formula  symmetry  system  experiment  functional  remark  result
Fe1 Nb1 Si2 Y2  P-4m2  -  -  DFT-PBEsol  -  DOS within ~0.4 eV of E_F 0.881 states/eV per atom; spin polarization P close to the Fermi level -1.19 %; largest local magnetic moment (spin contribution) 1.758 μ_B
Ge1 N4 Si2  P21/m  neutral Si vacancy defect (site 2 of 2), 28 atoms per supercell, pure elements as reference  -  DFT-r2SCAN  -  formation energy E_f 11.98 eV
Mo1 Nb1 Se6 W1  Cm  substitutional N impurity at the Se site (site 3 of 6), substituted fraction x = 1/18  -  r2SCAN+D3(BJ)  -  a-axis lattice constant 12.97 Å; cell length b 3.337 Å; unit-cell parameter c 10.03 Å; average nearest-neighbor distance at the 3-coordinate dopant site 2.008 Å; relative change in volume per atom -0.813 %
Mo1 Nb1 Ta1 W1  F-43m  -  -  DFT-r2SCAN  -  cell volume per atom 16.8 A^3/atom
Al1 Lu1 Si1  Cmcm  neutral Lu antisite on the Al site, 36 atoms per supercell, pure elements as reference  -  r2SCAN+SOC  doubtful: it includes the strain energy of another functional's geometry  formation energy E_f 0.82 eV
B20 RuGe  -  substitutional Cr impurity at the Ru site, substituted fraction x = 1/16  -  DFT-r2SCAN  -  net magnetic moment of the simulation cell (spin only) 2.079 μ_B; largest local magnetic moment (spin contribution) 2.975 μ_B
MnPdPtO6  P312  -  -  rev-vdW-DF2  -  cell volume per atom 11.3 A^3/atom
Ge6 S1 Se4 Te1  P3m1  neutral S antisite on the Se site (site 1 of 4), 36 atoms per supercell, pure elements as reference  -  DFT-HSE06  -  formation energy E_f 0.12 eV
Fe5Co4Ge  C2/m  -  -  DFT-r2SCAN  -  a-axis lattice constant 12.08 Å; cell length b 4.013 Å; unit-cell parameter c 4.957 Å; crystallographic density D_x 8.445 g/cm³; average nearest-neighbour interatomic distance 2.437 Å; angle between the a and c axes of the conventional cell 106.0 °
Ga2 In3 P5  C2  (100) surface plane, slab thickness = 9.0 Å  -  DFT-PBEsol  -  ionisation energy 4.67 eV
TaTi4C5  I4/m  neutral C vacancy (next to 2 Ta and 4 Ti), 30-atom cell, from the pure elements  -  DFT-PBEsol  -  formation energy E_f 0.75 eV
Cl8 F1 H3 La4  Imm2  -  -  r2SCAN+D3(BJ)  -  formation energy per atom -2.47 eV/atom
Mn1 Se1 Te1  P3m1  two-dimensional (2D) nanosheet, 2-layer  -  rVV10  -  net magnetic moment μ 0.99 μB per atom
P1 Te2 Ti2  R-3m  two-dimensional (2D) nanosheet, 3-layer  -  DFT (LDA)  -  DOS within ~0.2 eV of E_F 0.465 states/eV per atom
Co5 Mo1 Nb1 Pt1  P1  -  -  PET-OMat-S (machine-learned potential)  -  bulk modulus B_0 225 GPa
Bi3InSe6  Cmc21  Sn substituting for In, 1 in 4  Bi1.5In0.5Se3 (alloy, R-3m): band gap = 0.6 eV (film, optical)  DFT-HSE06  -  calculated maximum gap around the Fermi energy 1.225 eV; calculated HOMO-LUMO gap 0.000 eV
LuScNb2Si2  P4mm  -  -  rSCAN  doubtful: it includes the strain energy of another functional's geometry  mixing enthalpy with respect to P4/nmm ScNbSi and P4/nmm LuNbSi 3.021 meV per atom
Nb6SnS8  P-3  Se substituting for S (4-fold site), 1 in 24  -  DFT-HSE06  -  ΔE_sub 0.43 eV
potassium metaniobate  Pm-3m  -  -  DFT-r2SCAN  -  polycrystalline longitudinal sound velocity 8.800 km/s; transverse acoustic velocity v_T in polycrystalline form 5.176 km/s; Debye temperature from elastic constants 730.8 K
CoCu2Al4  R-3m  neutral Al vacancy (next to 6 Al, 3 Co and 3 Cu), 28-atom cell, from the pure elements  -  DFT-PBEsol  -  formation energy E_f 1.84 eV
PtTe5  Cmmm  (100) surface, 8.2 Å film  -  DFT-HSE06  -  calculated E_gap 0.00 eV
Cr4 Ni1  Fmmm  -  -  DFT-HSE06  doubtful: it includes the strain energy of another functional's geometry  formation energy per atom 0.94 eV/atom
Pd2Si  P-62m  Al substituting for Pd (11-fold site), 5.56% Al  -  HISS  -  DOS within ~0.4 eV of E_F 0.148 states/eV per atom
Co2Ge  Pnma  (100) surface, 7.4 Å film  -  DFT-PBEsol  -  net magnetic moment μ 0.64 μB per atom